First-principles data

Formula & Space group & Functional & Volume [A^3/atom] & measured \\
\hline
orthorhombic ZrSrSe$_2$S & Pnma & r²SCAN+rVV10 & 24.9 & - \\
Li3ZnScS4 & Pm & DFT-r2SCAN & 18.1 & - \\
orthorhombic LaO$_2$H & Pca2$_1$ & DFT-HSE06 & 12.9 & - \\
TiH & Fm-3m & DFT-r2SCAN & 10.0 & - \\
rhombohedral BiIn$_2$CdAu$_2$ & R3m & DFT-r2SCAN & 24.9 & - \\
tetragonal Ga$_2$Y & I4$_1$/amd & DFT-r2SCAN & 20.9 & Ga2Y (P6/mmm): volume = 21.05 Å³/atom (diffraction) \\
Li4Fe3F12 & C2 & r²SCAN+U & 10.3 & - \\
rhombohedral Sc$_3$Au$_3$Hg$_2$S$_8$ & R-3m & r²SCAN+rVV10 & 23.4 & - \\
La4Mn2Si2H7 & P4mm & DFT-r2SCAN & 15.2 & - \\
cubic CdNi$_2$Ti & Fm-3m & DFT-r2SCAN & 13.7 & - \\
orthorhombic HgTlCl$_3$ & Pnma & DFT-r2SCAN & 28.5 & - \\
rhombohedral AgNaI$_2$ & R-3m & DFT-r2SCAN & 31.2 & - \\
hexagonal VBaS$_3$ & P6$_3$/mmc & DFT-r2SCAN & 22.4 & volume = 21.97 Å³/atom (diffraction) \\
monoclinic H$_3$AsO$_4$ & P2$_1$ & DFT-r2SCAN & 10.5 & - \\
cubic InTh & Pm-3m & DFT-r2SCAN & 29.4 & InTh (Pbcm): volume = 29.22 Å³/atom (diffraction) \\
monoclinic RhTlK$_2$F$_6$ & Pc & DFT-PBEsol & 17.0 & - \\